{"compound": "orthorhombic strontium stannate", "space_group": "Imma", "system": "substitutional Ir impurity at the Sr site (Ir_{Sr}), site fraction 1/8", "method": "PBEsol", "remark": "doubtful: the result may have an error that comes from the set-up or the analysis", "largest atomic spin magnetic moment [Bohr magnetons]": 1.948}
{"compound": "K2MnI5", "space_group": "I4mm", "system": "(100) surface, 12.5 Å film", "method": "r2SCAN", "largest atomic spin magnetic moment [Bohr magnetons]": 4.174}
{"compound": "VSe2", "space_group": "R3m", "system": "sheet, 1 layer", "method": "rVV10", "largest atomic spin magnetic moment [Bohr magnetons]": 0.989}
{"compound": "triclinic CuLi6B4O10", "space_group": "P1", "method": "TPSS", "largest atomic spin magnetic moment [Bohr magnetons]": 0.617}
{"compound": "CsYMnBr6", "space_group": "P312", "system": "(11-20) surface, 3.5 Å film", "method": "HISS", "largest atomic spin magnetic moment [Bohr magnetons]": 4.566}
{"compound": "rhombohedral MnPbAg2Cl6", "space_group": "R-3", "method": "GAM", "largest atomic spin magnetic moment [Bohr magnetons]": 4.550}
{"compound": "trigonal CrLiRb2I6(10-10) surface", "space_group": "P-3m1", "system": "13.6 Å thick film", "method": "HSE06", "largest atomic spin magnetic moment [Bohr magnetons]": 3.285}
{"compound": "monoclinic WNiCa2O6", "space_group": "P2_1/c", "method": "HSEsol", "largest atomic spin magnetic moment [Bohr magnetons]": 1.747, "measured": "ordered moment 1.94 μB (for Ni, at 10 K, by neutron diffraction, on a powder)"}
{"compound": "tetragonal CrCs4Te4(110) surface", "space_group": "I-42m", "system": "21.2 Å thick film", "method": "HSE06", "largest atomic spin magnetic moment [Bohr magnetons]": 3.087}
{"compound": "BaEuH2Cl2", "space_group": "Imma", "method": "B3PW91", "largest atomic spin magnetic moment [Bohr magnetons]": 6.714}
{"compound": "dittmarite-type KH2MnPO5(100) surface", "system": "8.5 Å thick film", "method": "PBEsol", "remark": "not the ground state", "largest atomic spin magnetic moment [Bohr magnetons]": 3.965}
{"compound": "CsMnAs", "space_group": "P4/nmm", "method": "PBEsol", "largest atomic spin magnetic moment [Bohr magnetons]": 3.295}
{"compound": "orthorhombic MoNbV2Te8", "space_group": "Pmm2", "system": "substitutional Mn impurity at the vanadium site (Mn_{V}) (site 1 of 2), site fraction 1/4", "method": "r2SCAN+rVV10", "largest atomic spin magnetic moment [Bohr magnetons]": 3.547}
{"compound": "orthorhombic vanadium disulfide", "space_group": "Cmce", "system": "freestanding sheet, 2 monolayers", "method": "mBEEF", "largest atomic spin magnetic moment [Bohr magnetons]": 1.119}
{"compound": "trigonal BiRh2Ba3O9", "space_group": "P-3m1", "method": "r2SCAN", "largest atomic spin magnetic moment [Bohr magnetons]": 0.817}
{"compound": "VLuO3 perovskite(100) surface", "system": "5.5 Å thick film", "method": "HSEsol", "remark": "doubtful: the result may have an error that comes from the set-up or the analysis", "largest atomic spin magnetic moment [Bohr magnetons]": 1.550}
{"compound": "orthorhombic CoMnO4", "space_group": "Imma", "method": "HISS", "largest atomic spin magnetic moment [Bohr magnetons]": 2.830}
{"compound": "NaCuF3", "space_group": "Pnma", "system": "(001) surface, 5.4 Å film", "method": "r2SCAN+D4", "largest atomic spin magnetic moment [Bohr magnetons]": 0.771}
{"compound": "rhombohedral NiLa2Ba2Te2O12", "space_group": "R-3", "method": "r2SCAN+rVV10", "largest atomic spin magnetic moment [Bohr magnetons]": 1.692}
{"compound": "rhombohedral Cu3P2O8", "space_group": "R3", "method": "LDA+U", "remark": "not the ground state", "largest atomic spin magnetic moment [Bohr magnetons]": 0.691, "measured": "Cu3P2O8 (P-1): ordered moment 0.68 μB (for Cu)"}
{"compound": "tetragonal MnAuCs2Br6(100) surface", "space_group": "I4/mmm", "system": "11.6 Å thick film", "method": "HISS", "largest atomic spin magnetic moment [Bohr magnetons]": 4.182}
{"compound": "defect chalcopyrite manganese gallium selenide", "method": "LDA+U", "largest atomic spin magnetic moment [Bohr magnetons]": 4.520, "measured": "ordered moment 4.8 μB (for Mn, neutron powder diffraction at 4.2 and 3 K)"}
{"compound": "TiMn2S6", "space_group": "C2/m", "system": "sheet, 2 layers", "method": "r2SCAN+rVV10", "largest atomic spin magnetic moment [Bohr magnetons]": 3.064}
{"compound": "MnI4", "space_group": "P-1", "method": "B1WC", "largest atomic spin magnetic moment [Bohr magnetons]": 3.777}